First-principles data

Nb2Rh2TlSb (I-42d, tetragonal)
functional: PET-OMAD-S (machine-learned potential)
V/N: 19.4 A^3/atom

RuPd8 (I4/mmm, tetragonal)
functional: r2SCAN+D3(BJ)-ATM
V/N: 14.8 A^3/atom

spinel ZnTi2O4
functional: PET-MAD-S 1.6 (machine-learned potential)
V/N: 10.7 A^3/atom

FeCoPd5 (R3m, rhombohedral)
functional: EAM (force field)
V/N: 13.9 A^3/atom

Cu2GaBSe4 (Ama2, orthorhombic)
functional: PET-MAD-S 1.6 (machine-learned potential)
V/N: 19.4 A^3/atom

tetragonal strontium nickel tungstate, -2% [001] uniaxial strain
functional: CHGNet 0.3.0 (machine-learned potential)
V/N: 12.7 A^3/atom
lab value: unstrained Sr2NiWO6 (I4/m): volume = 12.22 Å³/atom (diffraction)

K2ScTlF6 (R3)
functional: PBEsol
V/N: 17.9 A^3/atom

Mn4CuAl5 (P4/mmm)
functional: PET-OMat-S (machine-learned potential)
V/N: 13.3 A^3/atom

HgB2C8N8 (P-3m1, trigonal), 1 GPa
functional: PET-MAD-S 1.6+D3(BJ) (machine-learned potential)
V/N: 15.8 A^3/atom

Cu2In3Sn (Cmmm, orthorhombic)
functional: r²SCAN
V/N: 21.3 A^3/atom

Ba3Ga2O6 (R-3c)
functional: r²SCAN
V/N: 18.0 A^3/atom

FePt2Ni (Pmmm)
functional: PBEsol
V/N: 13.1 A^3/atom

TaMo2W3Al2 (C2), -1% biaxial strain in the (001) plane
functional: EAM (force field)
V/N: 16.6 A^3/atom

Zn8Pb (I4/mmm, tetragonal)
functional: PBEsol
V/N: 16.2 A^3/atom

Ni2AuZn (P4/mmm), at 5 GPa
functional: HSE06
remark: doubtful: the cell isn't fully relaxed
V/N: 13.2 A^3/atom

MnCoNi4 (Pmmm, orthorhombic)
functional: MEAM (force field)
V/N: 11.2 A^3/atom

In5Al3As5Sb3 (R3m, rhombohedral)
functional: PBEsol
V/N: 28.4 A^3/atom

Al3S4 (Cmmm, orthorhombic)
functional: r²SCAN
V/N: 17.5 A^3/atom

RuIr4Ni5 (P3m1, trigonal)
functional: PET-OMat-S (machine-learned potential)
V/N: 12.9 A^3/atom

ScTi2AlO6 (R3, rhombohedral)
functional: SevenNet-l3i5 (machine-learned potential)
V/N: 10.5 A^3/atom

yttrium ruthenate pyrochlore
functional: r²SCAN
V/N: 11.9 A^3/atom

Ba3Ge2Si2 (Immm, orthorhombic), 3 GPa
functional: PET-OMat-S (machine-learned potential)
V/N: 28.0 A^3/atom

SnBiSe3 (R-3)
functional: PET-OMat-S+D3(BJ) (machine-learned potential)
V/N: 28.5 A^3/atom

La2AsSe (Pmmn, orthorhombic)
functional: r²SCAN
V/N: 29.1 A^3/atom

SiBr3 (R-3)
functional: HSE06+D3
remark: doubtful: two programs disagree under rev-vdW-DF2
V/N: 36.7 A^3/atom
lab value: SiBr3 (C2/m): volume = 33.76 Å³/atom (173 K, diffraction)

PbS2 (P4/nmm)
functional: r²SCAN
V/N: 22.6 A^3/atom

BaAg2Ge2 (I4/mmm, tetragonal), +2.4% [100] uniaxial strain
functional: r²SCAN
V/N: 23.2 A^3/atom
lab value: unstrained BaAg2Ge2 (I4/mmm): volume = 22.42 Å³/atom (diffraction)

Zn8S5Se2Te (P3m1, trigonal)
functional: PBEsol
V/N: 21.0 A^3/atom

Ta5W3N6 (C2/m)
functional: PBEsol
V/N: 11.3 A^3/atom

Fe3PtNi4 (Pmmm, orthorhombic)
functional: EAM (force field)
V/N: 11.3 A^3/atom

USb2 (P4/nmm), +1% uniaxial strain along [100]
functional: SevenNet-0 (machine-learned potential)
V/N: 26.9 A^3/atom
lab value: unstrained USb2 (P4/nmm): volume = 26.59 Å³/atom (diffraction)

CdAl2O4 (cadmium aluminate) (P-42m, tetragonal)
functional: PBEsol
V/N: 13.1 A^3/atom